Computed values

The (11-20) surface of In2Ga3As5 [R3m] (6.2 Å film) was studied in DFT (PBE), where its ionization potential equals 4.8 eV.

hexagonal manganese bismuth(10-10) surface [P6_3/mmc] (14.9 Å slab) was studied in SevenNet-0 (machine-learned potential), where its surface energy equals 0.6 J/m².

Within PBE+D3(BJ), a neutral In vacancy (site 2 of 4) in In4Se3S [P3m1] (32-atom cell) (remark: doubtful: the moment doesn't fit the electron count, so bands are partly filled on this k-mesh) is found to have a net spin moment of the cell of 0.555 μB and a largest spin moment on one atom of 0.028 μB.

The (001) surface of CoNiSi2 [P21] (8.9 Å film) was studied in DFT (PBE), where its work function equals 4.7 eV.

Within HSE06@PBE, a free-standing 2D crystal of monoclinic Sb3GaSeS3Te2 [Cm] (layer count 2) (remark: doubtful) is found to have an electron affinity of 5.4 eV.

orthorhombic Pt2GeSi(100) surface [Pmma] (9.8 Å slab) was studied in DFT (PBEsol), where its surface energy equals 0.8 J/m².

When bulk Bi2Te1.5S1.5 (alloy, R-3m) is measured, the band gap is 0.2 eV (ARPES at 10-80 K). Within HSE06 hybrid DFT, a free-standing 2D crystal of monoclinic Bi4S3Te3 [C2/m] (layer count 2) is found to have a calculated band gap of 0.4 eV.

Within RPBE+D3, beta-beryllium oxide(001) surface (4.0 Å slab) is found to have an ionization potential of 6.2 eV.

Rb2Mg8YLuSb8 [C2/m] was studied in DFT (PBEsol), where its mean distance from Lu to its 6 nearest neighbours equals 3.180 Å and its mean distance from Y to its 6 nearest neighbours equals 3.206 Å.

A free-standing 2D crystal of 1T-platinum diselenide (layer count 5) was studied in PBE+D3(BJ), where its cleavage energy equals 0.8 J/m².

Within DFT-LDA, monoclinic SnGeSeS3 [Pm] is found to have an energy of mixing from SnGeSe4 and SnGeS4 in the P2/m structure of 6.854 meV/atom.

Within DFT-LDA, a N-on-O substitution (site 3 of 6) in orthorhombic VTaO5 [Pmm2] (dopant: N, 10%) (remark: doubtful: the moment doesn't fit the electron count, so bands are partly filled on this k-mesh) is found to have a net spin moment of the cell of 0.714 μB and a largest spin moment on one atom of 0.361 μB.

Within DFT (PBE), a neutral Ga vacancy (site 1 of 3) in InGa3O6 [Cm] (30-atom cell, from the pure elements) is found to have a defect formation energy of 8.6 eV.

The (10-10) surface of NiAs-type SnCu [P63/mmc] (10.7 Å film) was studied in r2SCAN meta-GGA (remark: doubtful), where its density of states within about 0.2 eV of the Fermi level equals 0.426 states/eV per atom.

Within PET-OMat-S (machine-learned potential), orthorhombic TaTiSiGe [Pmn2_1] is found to have a bulk modulus of 140 GPa.

β-tungsten diphosphide(010) surface (16.8 Å slab) was studied in DFT-LDA, where its density of states within about 0.2 eV of the Fermi level equals 0.336 states/eV per atom.

Within DFT (PBE), EuLuHgCd [I-4m2] is found to have a net moment of 1.8 μB per atom.

In the lab, Cr3Te4 (C2/m) shows a work function of 5.49 eV (film, 7 nm, synchrotron photoemission). monoclinic Cr3Te4(001) surface (18.4 Å slab) was studied in DFT (PBE), where its work function equals 4.8 eV.

Within PBE+D3(BJ), a free-standing 2D crystal of tetragonal bismuth oxychloride [P4/nmm] (1 layer thick) is found to have an ionization potential of 7.4 eV.

Within DFT (PBE), a free-standing 2D crystal of orthorhombic MoWS4 [Pmmn] (1 layer thick) is found to have an electron affinity of 4.0 eV.

Within r2SCAN meta-GGA, cubic GaAl3As4 [P-43m] is found to have a density of 4.093 g/cm³, a mean distance to the nearest neighbour of 2.456 Å, a lattice constant a of 5.675 Å, a mean distance from Ga to its 4 nearest neighbours of 2.463 Å and a mean distance from Al to its 4 nearest neighbours of 2.455 Å.

B27 titanium monosilicide was studied in PET-MAD-S 1.6 (machine-learned potential), where its volume equals 15 Å³ per atom.

A C-on-N substitution in γ-germanium nitride [Fd-3m] (substituted fraction x = 1/16) was studied in MACE-MPA-0 (machine-learned potential), where its substitution energy equals 2.2 eV.

Within DFT (PBE), As substituting for Te (site 1 of 4) in WSTe [P3m1] (1 in 12) (remark: doubtful) is found to have a density of states within about 0.4 eV of the Fermi level of 0.177 states/eV per atom.